Simulation summary

Formula, Space group, System, observed, Functional, Remark, Result
Li3AsO4, Pmn21, "N substituting for O (site 3 of 3), 1 in 16", -, PBE+D3, -, theoretical widest gap near the Fermi level 2.650 eV; theoretical gap between filled and empty levels 0.863 eV
ordered Ge1.5Si1.5N4, Pm, "indium dopant on a silicon site (InSi) (site 2 of 3), sublattice concentration 1/6", -, HSE06, -, theoretical widest gap near the Fermi level 3.467 eV; theoretical gap between filled and empty levels 0.000 eV; net spin moment of the cell 0.996 μB; largest spin moment on one atom 0.241 μB
ordered Mg0.5Zn0.5Cl2, C2/m, "bismuth dopant on a magnesium site (BiMg), biaxial ε_∥ = +1.6% in (100) (parent hex. {0001}), 1/6 substitution", -, HSE06, -, theoretical widest gap near the Fermi level 3.209 eV; theoretical gap between filled and empty levels 1.744 eV; net spin moment of the cell 1 μB; largest spin moment on one atom 0.307 μB
Be3 C1 S1, P3m1, "neutral beryllium vacancy (VBe) (6-fold site), -1.2% biaxial strain in the (0001) plane of the ordered structure, 35-atom supercell", -, PBE+D3, -, theoretical widest gap near the Fermi level 1.396 eV; theoretical gap between filled and empty levels 0.000 eV
Hf1 O6 Sn1 Sr2, C2/m, "neutral oxygen vacancy (VO) (4-fold site), simulation box of 30 atoms", -, PBE, -, theoretical widest gap near the Fermi level 2.547 eV; theoretical gap between filled and empty levels 2.547 eV
Mo1 S2 Se2 W1, Pm, "rhenium dopant on a molybdenum site (ReMo) (site 2 of 2), 25% Re doping", "Mo1 S2 Se2 W1 (alloy, P63/mmc): optical gap 1.74 eV (nanostructure, UV-Vis absorbance)", r2SCAN+D3(BJ), -, theoretical widest gap near the Fermi level 0.637 eV; theoretical gap between filled and empty levels 0.000 eV
Hg1 In2 S4, I41/amd, "germanium dopant on an indium site (GeIn), sublattice concentration 1/8", "undoped Hg1 In2 S4 (spinel, Fd-3m): band gap 2.0 eV", r2SCAN, -, theoretical widest gap near the Fermi level 0.377 eV; theoretical gap between filled and empty levels 0.000 eV
thortveitite-type Y2Si2O7, -, "neutral oxygen vacancy (VO) (site 1 of 3), simulation box of 33 atoms", -, SCAN, -, theoretical widest gap near the Fermi level 3.495 eV; theoretical gap between filled and empty levels 3.495 eV
Al6P2NAs3, P31m, -, -, HSE06+D3(BJ), -, theoretical widest gap near the Fermi level 1.461 eV; theoretical gap between filled and empty levels 1.461 eV
ordered Sn0.0625Ge0.1875Si0.75, P1, -, -, HSE06@PBE, -, theoretical widest gap near the Fermi level 0.849 eV; theoretical gap between filled and empty levels 0.849 eV
Na1 P1 Zn1, P4/nmm, "neutral phosphorus vacancy (VP), simulation box of 24 atoms", -, r2SCAN, -, theoretical widest gap near the Fermi level 0.449 eV; theoretical gap between filled and empty levels 0.000 eV
cubic SrTiO3, Pm-3m, "neutral strontium on the titanium site (SrTi), simulation box of 35 atoms", undoped SrTiO3 (Pm-3m): band gap 3.2 eV (298 K), LDA, "doubtful: the moment doesn't fit the electron count, so bands are partly filled on this k-mesh", theoretical widest gap near the Fermi level 2.411 eV; theoretical gap between filled and empty levels 0.000 eV
TiSi3O8, Cmmm, "neutral O vacancy (site 2 of 3), 24-atom cell", -, LDA, -, theoretical widest gap near the Fermi level 1.060 eV; theoretical gap between filled and empty levels 0.648 eV
Mg1 O3 Si1, C2/m, -, "Mg1 O3 Si1 (enstatite, Pbca): band gap 8.8 eV (300 K, normal-incidence specular reflectance)", HSE06@PBE, -, theoretical widest gap near the Fermi level 6.572 eV; theoretical gap between filled and empty levels 6.572 eV
Al1 N3 Sc1 Y1, P3m1, "zinc dopant on an aluminum site (ZnAl), sublattice concentration 1/4", -, HSE06, "doubtful: the moment doesn't fit the electron count, so bands are partly filled on this k-mesh", theoretical widest gap near the Fermi level 1.433 eV; theoretical gap between filled and empty levels 0.000 eV; net spin moment of the cell 0.746 μB; largest spin moment on one atom 0.079 μB
calcite-type SrCO3, R-3c, "Mg substituting for Sr, 1 in 8", -, PBEsol, -, theoretical widest gap near the Fermi level 4.474 eV; theoretical gap between filled and empty levels 4.474 eV
icosahedral boron arsenide (B6As), -, -, band gap 3.2 eV, PBEsol, -, theoretical widest gap near the Fermi level 2.629 eV; theoretical gap between filled and empty levels 2.629 eV
LuAlO3, R32, "P substituting for O (next to 2 Al and 2 Lu), 4.17% P", -, LDA, -, theoretical widest gap near the Fermi level 1.705 eV; theoretical gap between filled and empty levels 0.332 eV
MgCdZn2O4, Amm2, -, -, r2SCAN, -, theoretical widest gap near the Fermi level 1.149 eV; theoretical gap between filled and empty levels 1.149 eV
Cd1 Mg2 O3, P-3m1, "nitrogen dopant on an oxygen site (NO) (next to 3 Cd and 3 Mg), sublattice concentration 1/12", -, r2SCAN, doubtful, theoretical widest gap near the Fermi level 1.743 eV
Al1 In1 S3, P63/mmc, "tin dopant on an indium site (SnIn), 25% Sn doping", -, WC, -, theoretical widest gap near the Fermi level 0.578 eV; theoretical gap between filled and empty levels 0.000 eV
ordered MoS1.5Te0.5, P3m1, -, -, LDA, -, theoretical widest gap near the Fermi level 0.259 eV; theoretical gap between filled and empty levels 0.259 eV
ordered Hf0.5Zr0.5O2, Pc, -, -, HSE06@PBE, -, theoretical widest gap near the Fermi level 5.703 eV; theoretical gap between filled and empty levels 5.703 eV
Mg3Zn3S5Se, P3m1, -, -, WC, -, theoretical widest gap near the Fermi level 1.741 eV; theoretical gap between filled and empty levels 1.741 eV